revTPSS gives rocksalt RbBr (Fm-3m, no. 225) a G (polycrystalline average) of 6.27 GPa, an isotropic Young's modulus of 15.9 GPa, a Poisson coefficient ν in the isotropic approximation of 0.271, an elastic constant C11 of 27.0 GPa, an elastic constant C12 of 3.9 GPa and an elastic constant C13 of 3.9 GPa. When it is measured, the shear modulus is 6.5 GPa (polycrystal, 298 K), the Young's modulus is 16.71 GPa (NaCl structure, polycrystal, 298 K, Voigt-Reuss-Hill average of single-crystal constants, from single-crystal elastic constants), the Poisson's ratio is 0.296 (298 K, adiabatic, Hill average of single-crystal elastic constants, ultrasonic), the C11 is 31.52 GPa (cubic, single crystal, 300 K) and the C12 is 4.93 GPa (fcc, single crystal, 300 K, adiabatic, ultrasonic). PBE+D3 gives C15 ZrFe2 (Fd-3m) a G (polycrystalline average) of 74.0 GPa, an isotropic Young's modulus of 193 GPa, a Poisson coefficient ν in the isotropic approximation of 0.307, an elastic constant C11 of 243 GPa, an elastic constant C12 of 129 GPa and an elastic constant C13 of 129 GPa. When it is measured, the shear modulus is 75.6 GPa (C15 Laves, polycrystal, corrected for porosity, ultrasonic pulse-echo), the Young's modulus is 186 GPa (polycrystal, sound velocities) and the Poisson's ratio is 0.26 (polycrystal, derived from the sound-velocity E and G of Okada et al.). BLYP predicts that CaCu5-type Ni5La has a G (polycrystalline average) of 45.9 GPa, an isotropic Young's modulus of 122 GPa, a Poisson coefficient ν in the isotropic approximation of 0.329, an elastic constant C11 of 170 GPa, an elastic constant C12 of 98.3 GPa and an elastic constant C13 of 78.4 GPa. In the lab, it shows a shear modulus of 55.5 GPa (single crystal), a Young's modulus of 162.8 GPa (0 K, resonant ultrasound), a Poisson's ratio of 0.31 (ultrasound), a C11 of 190 GPa (hexagonal), a C12 of 96.9 GPa (hexagonal) and a C13 of 84.8 GPa (hexagonal). OFR2 gives YbP (Fm-3m, no. 225) a G (polycrystalline average) of 44.8 GPa, an isotropic Young's modulus of 113 GPa, a Poisson coefficient ν in the isotropic approximation of 0.263, an elastic constant C11 of 192 GPa, an elastic constant C12 of 23.3 GPa and an elastic constant C13 of 23.3 GPa. Measurements on it find a C11 of 270.3 GPa (NaCl structure, single crystal, Brillouin scattering) and a C12 of 150.4 GPa (NaCl structure, single crystal, Brillouin scattering). PBE0 gives NH4Cl (P-43m) a G (polycrystalline average) of 12.1 GPa, an isotropic Young's modulus of 30.9 GPa, a Poisson coefficient ν in the isotropic approximation of 0.276, an elastic constant C11 of 44.4 GPa, an elastic constant C12 of 12.3 GPa and an elastic constant C13 of 12.3 GPa. MS2 gives YAG (Al5Y3O12) (Ia-3d, no. 230) a G (polycrystalline average) of 111 GPa, an isotropic Young's modulus of 277 GPa, a Poisson coefficient ν in the isotropic approximation of 0.251, an elastic constant C11 of 331 GPa, an elastic constant C12 of 113 GPa and an elastic constant C13 of 113 GPa. As measured, it has a shear modulus of 113 GPa, a Young's modulus of 280 GPa (garnet, single crystal, average from measured elastic constants, Brillouin scattering), a Poisson's ratio of 0.24, a C11 of 333.2 GPa (ultrasonic velocities) and a C12 of 111 GPa (single crystal, 300 K). HSE06+D3 gives rock-salt SrO (Fm-3m) a G (polycrystalline average) of 64.2 GPa, an isotropic Young's modulus of 159 GPa, a Poisson coefficient ν in the isotropic approximation of 0.239, an elastic constant C11 of 205 GPa, an elastic constant C12 of 50.1 GPa and an elastic constant C13 of 50.1 GPa. Experiment gives SrO (Fm-3m) a shear modulus of 58.7 GPa, a Young's modulus of 143 GPa (cubic, 293 K, polycrystal average from single-crystal data), a Poisson's ratio of 0.21 (cubic, polycrystal, 293 K), a C11 of 170 GPa (rocksalt) and a C12 of 43.5 GPa (cubic, single crystal, 300 K). BEEF-vdW gives hexagonal ZnS a G (polycrystalline average) of 32.2 GPa, an isotropic Young's modulus of 83.1 GPa, a Poisson coefficient ν in the isotropic approximation of 0.291, an elastic constant C11 of 112 GPa, an elastic constant C12 of 48.8 GPa and an elastic constant C13 of 35.8 GPa. In the lab, it shows a shear modulus of 33.3 GPa (single crystal), a Young's modulus of 87.3 GPa (single crystal), a Poisson's ratio of 0.31 (single crystal), a C11 of 131.2 GPa, a C12 of 59 GPa (single crystal, ultrasonic) and a C13 of 50.9 GPa.